WTa (Cmmm), uniaxial strain ε = -1.5% along [010]
functional: EAM (force field)
atomic volume: 16.7 Å³/atom

yttrium chloride, 2D form
functional: HSEsol
calculated E_g (direct): 6.533 eV

Al2GaInO6 (Cm)
functional: GLLB-SC
remark: doubtful
directional harmonic mean hole mass ⟨1/m_h*⟩⁻¹: 1.474 m_e

NbReTe4 (P3m1), at 1.5 GPa
functional: LDA
net magnetization: 0.08 μ_B/atom

VZrHfTe6 (P3m1)
functional: LDA
remark: doubtful: it includes the strain energy of another functional's geometry
formation enthalpy: -0.65 eV/atom

GeSi9 (Cm), uniaxial strain ε = -1% along [010]
functional: PBEsol
calculated E_g (direct): 0.782 eV

NbTaP2 (Pmm2), uniaxial strain ε = +1.6% along [010]
functional: PBEsol
near-Fermi-level density of states (DOS, window half-width ≈ 0.2 eV): 0.171 states/eV per atom

TiSe2, sheet
functional: GFN1-xTB (tight binding)
average in-plane Young's modulus of the sheet: 34.70 N/m

lanthanum oxide (P6/mmm), under biaxial strain of +1% in the (0001) plane
functional: PBEsol
remark: without LO-TO splitting
highest phonon wavenumber at q = 0 (without LO–TO splitting): 561 cm-1
lab value: unstrained La2O3 (P-3m1): highest zone-centre phonon 408 cm⁻¹ (single crystal, Raman spectroscopy)

Bi4Te3Se3, 2D form, biaxially strained in plane by +1.5%
functional: RPBE
electron affinity: 4.72 eV

PtAg (P-6m2)
functional: PBEsol
formation enthalpy: -0.04 eV/atom

Al3P2As (C222), +2.4% biaxial strain in the (001) plane
functional: PBE+D3
strain-induced change in total energy: 8.987 meV/atom
⟨σ_∥⟩ (tension positive): 2.735 GPa

GeSi11 (P-4m2)
functional: LDA
atomic volume: 19.7 Å³/atom

Os (P63/mmc), +2% uniaxial strain along [11-20]
functional: PET-OMat-S (machine-learned potential)
remark: without LO-TO splitting
highest phonon wavenumber at q = 0 (without LO–TO splitting): 205 cm-1

Li7Mo (Fm-3m)
functional: PET-OMat-S (machine-learned potential)
formation enthalpy: 0.37 eV/atom

Mo2SSe2Te (P3m1), under biaxial strain of +1.5% in the (0001) plane
functional: MACE-MPA-0+D3(BJ) (machine-learned potential)
lowest zone-center optical phonon frequency (negative if imaginary): 18.37 cm-1

PtVSr2O6 (P4/mmm)
functional: PET-OMat-S (machine-learned potential)
atomic volume: 12.6 Å³/atom

HfTiO4 (I-4m2), +2.4% biaxial strain in the (001) plane, other dimensions held
functional: PET-MAD-S 1.6 (machine-learned potential)
strain-induced change in total energy: 19.90 meV/atom
⟨σ_∥⟩ (tension positive): 9.856 GPa

SnCuNi2 (Ama2), +1% biaxial strain parallel to (001), zero out-of-plane strain
functional: PBEsol
mean NN distance: 2.536 angstrom
shortest Cu–neighbor distance in the first coordination shell: 2.506 angstrom
maximum first-shell bond length around copper: 2.822 angstrom

Ti2Ga6C (Fm-3m)
functional: PBEsol
lowest zone-center optical phonon frequency (negative if imaginary): -198.4 cm-1

Na4Br3Cl (Pm-3m), under biaxial strain of +2% in the (001) plane
functional: optB88-vdW
directional harmonic mean hole mass ⟨1/m_h*⟩⁻¹: 1.106 m_e
strain-induced change in total energy: 3.378 meV/atom
⟨σ_∥⟩ (tension positive): 0.993 GPa

In4P2NSb (Cm)
functional: PET-MAD-S 1.6 (machine-learned potential)
θ_D from elastic constants: 266.3 K

NbBSi2 (R3m), +1.5% biaxial strain in the (0001) plane
functional: PBEsol
strain perpendicular to the (0001) plane: -1.038 %

Mn2CaPAs (I4mm)
functional: PBEsol
atomic volume: 15.6 Å³/atom